DFT results

Cu2GeS2Se [Imm2], (010) surface, 16.8 Å film by SevenNet-0 (machine-learned potential) => surface energy σ 0.3 J/m^2
kesterite Cu2ZnGeS4 [I-4], Se substituting for Cu (site 2 of 2), 1 in 8 by r2SCAN => calculated widest band gap in the vicinity of the Fermi level 0.622 eV, calculated energy separation between the highest filled and lowest empty states 0.125 eV; vs observed: undoped Cu2ZnGeS4 (I-4): band gap 2.11 eV (10 K, optical transmission)
Ga5As4Sb [I-4, #82], substitutional zinc impurity at the gallium site (ZnGa) (next to 4 As), 1 in 20 by r2SCAN => a 9.096 Å, cell length c 5.752 Å, mean dopant-site bond length (CN = 4) 2.453 Å, per-atom volume change ΔV/V0 -0.224 %
Hf2Ti4NbN7 [I4mm, #107] by r2SCAN => a 3.086 Å, cell length c 30.62 Å
Ir7SbSi10 [Pm, #6], middle pair by PBEsol => near-Fermi-level density of states (DOS, window half-width ≈ 0.4 eV) 0.210 states/eV per atom
Sc4InS2 [Cmcm], neutral Sc vacancy (10-fold site), 28-atom cell, from the pure elements by r2SCAN => energy of formation 2.2 eV
Ag12Ga3Sn [P4/mmm, #123] by r2SCAN (remark: doubtful) => near-Fermi-level density of states (DOS, window half-width ≈ 0.4 eV) 0.333 states/eV per atom
(010) TaNbNi surface [Fddd, #70], 8.4 Å film by MVS => workfunction 4.3 eV
Au3Cu3Ga [P63/m, #176] by PET-OMat-S (machine-learned potential) => bulk modulus 129 GPa
fergusonite lutetium niobate [C2/c, #15], substitutional lead impurity at the lutetium site (PbLu), 1 in 4 by PBEsol => substitutional energy 7.7 eV
CrZn3Ir5 [Imm2, #44] by SevenNet-0 (machine-learned potential) => bulk modulus 191 GPa
CsNa5Bi2 [P3m1], (11-20) surface, 8.2 Å film by r2SCAN (remark: doubtful: it includes the strain energy of another functional's geometry) => surface energy σ 0.3 J/m^2
La2Ag4ZnAl3 [C222], Si substituting for Al (4-fold site), 1 in 9 by HSEsol => near-Fermi-level density of states (DOS, window half-width ≈ 0.4 eV) 0.506 states/eV per atom
MoAl5 [P6322, #182], substitutional manganese impurity at the molybdenum site (MnMo), 1 in 6 by MS-B86bl (remark: doubtful: it includes the strain energy of another functional's geometry) => substitutional energy 1.1 eV
Hf5SSe9 [Cm], sheet, 1 layer by rev-vdW-DF2 => VBM depth below vacuum 5.7 eV
HgZn2Te3 [Cc, #9] by MACE-MPA-0 (machine-learned potential) => bulk modulus 41 GPa
Yb4Rh7Sb6 [Im-3m, #229] by r2SCAN => a 8.719 Å; vs observed: a = 8.659 Å (single crystal, single-crystal X-ray diffraction)
Ta9V3Nb2 [P1, #1] by r2SCAN => mass density 13.66 g cm⁻³, average nearest-neighbor distance ⟨dNN⟩ 2.751 Å, a 5.626 Å, cell length b 7.238 Å, cell length c 7.260 Å, mean interatomic distance between tantalum and its 8 nearest neighbouring atoms 2.819 Å
Cd3HgZn3S7 [R3m, #160], neutral cadmium-site vacancy (VCd) (site 2 of 3), 42-atom cell, from the pure elements by LDA (remark: doubtful: it includes the strain energy of another functional's geometry) => energy of formation 3.8 eV
LiNi2Si [Fm-3m, #225], substitutional antimony impurity at the silicon site (SbSi), 1 in 8 by PET-OMAD-S (machine-learned potential) => substitutional energy 1.2 eV
(11-20) FeIr2Pd surface [R-3m, #166], 6.7 Å film by vdW-DF => net magnetization 0.7 μB/atom
La4Zn2O [I4/mmm], (001) surface, 7.3 Å film by r2SCAN => surface energy σ 0.7 J/m^2
α-PbO2-type germanium dioxide [Pbcn, #60], substitutional lead impurity at the germanium site (PbGe), 1 in 8 by vdW-DF-C09 => calculated widest band gap in the vicinity of the Fermi level 1.218 eV, calculated energy separation between the highest filled and lowest empty states 1.218 eV; vs observed: undoped GeO2 (rutile, P42/mnm): band gap 4.68 eV
ScPdAuZn [F-43m, #216], neutral scandium-on-palladium antisite defect (ScPd), 32-atom cell by v2-sregTM => near-Fermi-level density of states (DOS, window half-width ≈ 0.4 eV) 0.578 states/eV per atom